Ga1 Se1, two-dimensional crystal, bilayer, one layer rotated by 180°, Se at the hollow site
functional: PBEsol+D3(BJ)
ionisation energy: 5.38 eV

I2 Pb1, two-dimensional crystal, 2L, parallel orientation, I eclipsing I
functional: HSE03
ionisation energy: 6.63 eV

rhombohedral C2 Cd1 O6 Zn1 in R-3, SL with (m, n) = (1, 1)
functional: GGA-PBEsol
harmonic mean of the directional hole effective masses: 1.684 m₀

tetragonal Cr2 N2 Nb1 Ru1 in P4mm
functional: LDA
density of states within about 0.4 eV of the Fermi energy: 0.792 states/eV per atom
max. atomic spin moment ms: 0.000 Bohr magnetons

CuAu-ordered Ga2AsP
functional: PBE0@PBE
theoretical bandgap: 2.26 eV
expt.: Ga2AsP (alloy, F-43m): band gap = 2.0 eV (300 K)

trigonal S2 Se2 Sn1 V1 in P3m1, SL with (m, n) = (2, 2)
functional: PBE+D3(BJ)
cell volume per atom: 21.1 Å3/atom

CuAu-ordered AlGaAs2 in P-4m2
functional: GGA-PBEsol
harmonic mean of the directional hole effective masses: 0.156 m₀

Pt1 Se2, two-dimensional crystal, bilayer, 180° twist, Se above subsurface Se
functional: PBE+D3(BJ)
remark: doubtful
electron affinity (EA): 4.48 eV

Th2Sn3Bi3 in R-3m, 2 + 2 superlattice
functional: GGA-PBEsol
density of states within about 0.4 eV of the Fermi energy: 0.591 states/eV per atom

orthorhombic Co3 Mn1 in Pmm2
functional: optB86b-vdW
remark: doubtful
magnetization M: 0.41 μ_B/atom
expt.: Co0.75Mn0.25 (alloy, Fm-3m): saturation moment per atom = 0.5 μB (magnetisation)

SnS2, sheet
functional: PBEsol+D3
electron affinity (EA): 5.32 eV

S2 W1, two-dimensional crystal, bilayer, one layer rotated by 180°, S at the hollow site
functional: r2SCAN+rVV10
interlayer binding energy Eb of the two sheets: 0.309 J m⁻²

Al2 Ge1 I2 Pb1, two-dimensional crystal, 180°-twisted bilayer, I-on-Al stacking
functional: PBE+D3(BJ)
unit-cell edge length a: 3.998 Å
average nearest-neighbor distance: 2.828 Å
separation of the outermost nuclei along the surface normal: 20.66 Å
center-to-center interlayer distance: 12.03 Å

tetragonal As1 Ga4 P1 Sb2 in P-4m2, SL with (m, n) = (2, 2)
functional: PET-OMat-S+D3(BJ) (machine-learned potential)
cell volume per atom: 25.1 Å3/atom

cubic Ir1 Mo6 Pt1 in Pm-3, SL with (m, n) = (1, 1)
functional: PET-MAD-S 1.6 (machine-learned potential)
ΔEf: -0.09 eV per atom

Nb1 Se2, two-dimensional crystal
functional: LDA
work function Φ: 5.77 eV